Computed values

| Crystal | Space group | Case | Theory | Remark | Magnetic moment [μB per atom] | expt. |
|---|---|---|---|---|---|---|
| C4H16Cl4FeN2 | P21/c | at 0.5 GPa | r²SCAN+rVV10 | - | 0.15 | - |
| ZnMnLa2As2S2 | P-4m2 | - | BLYP | - | 0.00 | - |
| NiPt4Fe5 | P4/mmm | uniaxial [001] strain of -0.75% | r²SCAN | - | 1.78 | - |
| Co7Mo2Nb4 | R3m | +3.6% equibiaxial strain in (0001) | r²SCAN | - | 0.78 | - |
| L12 Pt3Co | - | uniaxial [001] strain of +1% | r²SCAN | - | 0.76 | unstrained Co0.25Pt0.75 (Pm-3m): saturation moment per atom = 0.7 μB |
| Mn3HgS2Te2 | Cm | constrained to the HgZn3S2Te2 lattice | PBEsol | - | 1.76 | - |
| NiPt2Rh3Fe2 | Pmm2 | constrained to the Fe2Co3Pt2Ni lattice | r²SCAN | - | 1.29 | - |
| TiVO4 | I-4m2 | - | LAK | - | 0.17 | - |
| Cr2CaS4 | P2/m | magnetic moments in a 120° spiral | LDA+U | - | 0.00 | - |
| RhNiCs2S4 | P2/c | uniaxial [010] strain of -2% | PBEsol | - | 0.12 | - |
| TiFe2Al | P4/mmm | -2.25% biaxial strain in the (100) plane, other dimensions held | vdW-DF2 | - | 0.02 | unstrained TiFe2Al (phase not stated): saturation moment per atom = 0.0275 μB (4.2 K) |
| Sn3NiEu | I4mm | +1.6% equibiaxial strain in (001) | PBEsol | - | 1.37 | - |
| Ti4CrAlN2 | P-6m2 | - | PBEsol+SOC | - | 0.30 | - |
| AlRhPu | P-62m | - | optB88-vdW | not the ground state | 1.67 | - |
| MnTl2F6 | P-3m1 | - | LDA | - | 0.33 | - |
| Sn3AgCo3 | Cm | - | r²SCAN | - | 0.50 | - |
| MoCs2F6 | P-3m1 | - | HSE06 | - | 0.22 | - |
| Fe3Pd4 | C2/m | - | BEEF-vdW | - | 1.44 | - |
| V2TiHfSe2Te6 | P1 | constrained to the HfTiZr2Se2Te6 lattice | rVV10 | - | 0.24 | - |
| Ta2VS2Se4 | P3m1 | - | PBEsol | - | 0.08 | - |
| FeIrNiAl | Pmmm | - | PBEsol+SOC | - | 0.86 | - |
| ReTiV2S8 | Pmm2 | Pmm2 ordering, 57% unlike pairs | LDA | - | 0.08 | - |
| FeS6F2 | P-1 | opposite spins on successive (100) layers | r²SCAN0 | - | 0.00 | - |
| SnNi4SiO8 | F-43m | ↑↑ spin arrangement | r²SCAN | - | 0.57 | - |
| Nd3GeN | Pm-3m | - | r²SCAN | - | 2.15 | - |
| In2MoNaF6 | Fm-3m | - | LDA | - | 0.30 | - |
| MnCa2S3 | C2/m | - | HSE06 | - | 0.00 | - |
| AlCo3W2 | P4/mmm | constrained to the Ti2Co3Al lattice | PBEsol | - | 0.59 | - |
| AlCoFe2Sc2 | C2/m | - | r²SCAN | - | 0.64 | - |
| Ba2UMnS6 | Fm-3m | - | r²SCAN+SOC | - | 0.49 | - |
| Au3MnTi4 | P4/mmm | constrained to the Ti4MnCu3 lattice | r²SCAN | - | 0.30 | - |
| ZnPt4Fe | P4/mmm | - | HSE06 | - | 0.66 | - |